Within HSE06, CuNiMnO4 (P4_122) (temperature: 300) (remark: without scattering by spins) is found to have a phonon thermal conductivity in the direction of highest conductivity at 300 K from HSE06 Boltzmann transport calculations of 3.85 W/m·K, an average isotopically pure lattice thermal conductivity at 300 K (BTE, HSE06) of 3.05 W/m·K, an a-axis lattice thermal conductivity at 300 K (BTE, HSE06) of 2.60 W/m·K, a κ_lat along the b axis at 300 K from the phonon Boltzmann equation in HSE06 of 2.60 W/m·K and a HSE06 κ_ph(300 K) along the crystallographic c axis from the Peierls–Boltzmann equation of 3.85 W/m·K.
antiperovskite Sc3InN was studied in r2SCAN, where its calculated band gap equals 0.00 eV.
cubic spinel AgIn5S8 (F-43m) (start: HSE06) was studied in G0W0@HSE06, where its minimum direct energy gap E_g from HSE06-based G₀W₀ equals 1.37 eV and its G0W0 offset of the lowest direct gap above the band gap (HSE06 starting point) equals 0.05 eV.
Within r2SCAN, the (114) surface plane of Be2SnSiSb4 (I-4) is found to have a specific surface energy of 0.70 J m⁻².
Within HSE06, Ruddlesden-Popper Ba2SnO4 is found to have a calculated direct band gap of 4.81 eV, a mass density of 6.64 g/cm^3 and an energy above the lowest-energy combination of other phases of -31 meV atom⁻¹. When Ba2SnO4 (I4/mmm) is measured, the density is 6.4 g/cm³ (nanostructure, experimental, nanocrystalline powder, hydrostatic in toluene).
BaGaAlO4 (C2) was studied in r2SCAN, where its average volume per atom equals 15.4 Å^3/atom.
Within HSE06, TiMo(PO4)3 (R3c) is found to have a calculated band gap of 1.55 eV.
Within DD-RSH-CAM with spin-orbit coupling, CdGe2O5 (P-1) is found to have a calculated DD-RSH-CAM direct–fundamental gap difference E_g,dir − E_g of 0.15 eV.
HfMn3 (P3m1) was studied in r2SCAN+DMFT at 600 K with a fixed double counting, where its sensitivity of the electrical resistivity to a factor-of-ten decrease in the assumed scattering rate equals 10 %, its S²σ (paramagnetic, DMFT, T = 600 K) equals 0.3 μW/(cm K²) and its paramagnetic-state electron thermal conductivity at 600 K from dynamical mean-field theory equals 11.2 W/m·K.
The (100) surface plane of Zr3O3N2 (Cmcm) was studied in r2SCAN+rVV10, where its specific surface energy equals 1.41 J m⁻².
KMgH3 (Pm-3m) was studied in an independent-particle absorption spectrum (r2SCAN, shifted to HSE06's gap), where its calculated absorption onset relative to the band gap equals 2.30 eV, its birefringence Δn at 589 nm equals 0.000 and its n(589 nm) equals 1.81.
The (110) surface plane of Sc3MgC4 (Immm) was studied in r2SCAN, where its specific surface energy equals 1.52 J m⁻².
Y2IrSn2 (C2/m) was studied in r2SCAN, with independent particles, where its extinction coefficient k of the film at 365 nm equals 2.19 and its thin-film refractive index (n) at λ = 365 nm equals 2.55.
Within r2SCAN, Ag2HgSnTe2S2 (C2) is found to have a mass density of 6.15 g/cm^3, an energy above the lowest-energy combination of other phases of 41 meV atom⁻¹ and a cohesive energy of 2.71 eV/atom.
B-Nb2O5 (C2/c) (no spin) was studied in r2SCAN, where its average volume per atom equals 12.1 Å^3/atom. Experimentally, Nb2O5 (C2/c) has a volume of 11.91 Å³/atom (diffraction).
ZnMnCl4 (P2_1/c) was studied in r2SCAN+U+rVV10, where its max. atomic moment equals 4.45 μB, its magnetisation μ_0M equals 0.00 T and its ferromagnetic stabilization energy relative to the lowest competing magnetic order equals -7 meV per magnetic atom.
The (210) surface of Zr4Ir (I4/m) was studied in r2SCAN, where its specific surface energy equals 1.74 J m⁻².
Within strained cells' levels (r2SCAN, without spin-orbit coupling), B1 CaPo (temperature: 300, bands: hse06, carriers: holes, doping: 19) is found to have a DP constant for holes of 0.6 eV.
ScPtGe (Pnma) was studied in r2SCAN, where its mass density equals 9.97 g/cm^3, its energy above the lowest-energy combination of other phases equals -90 meV atom⁻¹, its cohesive energy equals 5.68 eV/atom and its density of states at the Fermi level equals 0.37 per eV per atom.
Ti4N5 (I4/m) was studied in r2SCAN+rVV10, where its average volume per atom equals 10.1 Å^3/atom.
KTlO2 (R-3m) (gap: own, wavelength: 2000, height: 400) was studied in MPB, on r2SCAN+rVV10, where its minimum waveguide pitch (two guides, λ = 2000 nm) equals 2412 nm.
Within r2SCAN+rVV10, Tm5Hg2Te2 (Cmce) is found to have a ΔE_f of -0.97 eV/atom.
Within HSEsol, chalcopyrite ZnGeP2 (I-42d) is found to have a calculated band gap of 1.80 eV. In the lab, it shows a band gap of 2.2 eV (chalcopyrite, 0 K, direct).
Within r2SCAN, Sr4ZrN4 (P-1) is found to have a ΔE_f of -1.13 eV/atom.
Ag2MgGeO4 (I-4) was studied in r2SCAN, where its ΔE_f equals -1.48 eV/atom.
Within r2SCAN, the (112) surface of PrCoGe3 (I4mm) (no spin) is found to have a specific surface energy of 1.08 J m⁻².
Within HSE06, Y4CuS3 (Pm-3m) is found to have a calculated band gap of 0.00 eV.
Ca4Bi2O9 (P-3c1) was studied in Boltzmann equation in r2SCAN, where its wave-like tunneling fraction of the lattice thermal conductivity at 300 K from the Boltzmann transport equation with r2SCAN equals 6.82 %, its lattice thermal conductivity anisotropy ratio κ_max/κ_min at 300 K (BTE, r2SCAN) equals 1.16, its κ_lat along the lowest-conductivity axis (T = 300 K, BTE, r²SCAN) equals 5.23 W/m·K, its r2SCAN Boltzmann-equation mean phonon linewidth relative to frequency at 300 K equals 1.82 % and its Tr(κ_L)/3 (r2SCAN, T = 300 K) equals 5.79 W/m·K.
Ca3Ga2O6 (R-3m) (gap: G0W0) was studied in the Bethe-Salpeter equation (on r2SCAN's bands), where its BSE binding energy of the lowest singlet exciton equals 0.532 eV, its first bright exciton energy above S_1 equals 90 meV, its energy of the first non-dark singlet exciton relative to the lowest singlet equals 90 meV, its total oscillator strength of the lowest bright exciton equals 0.57 per nm³, its f_osc (first bright exciton, optimal polarization) equals 0.9 per nm³ and its E(S_1) − E(T_1) equals 60.1 meV.
TiTaSi4 (Amm2) was studied in r2SCAN, where its average volume per atom equals 14.4 Å^3/atom.
TaVGeC (P-3m1) was studied in the bands' velocities (r2SCAN, with PBEsol's spin-orbit correction), where its unscreened plasma frequency ω_p from the r²SCAN functional equals 4.36 eV.
MoRu7 (P-6m2) was studied in r2SCAN, where its average volume per atom equals 13.7 Å^3/atom.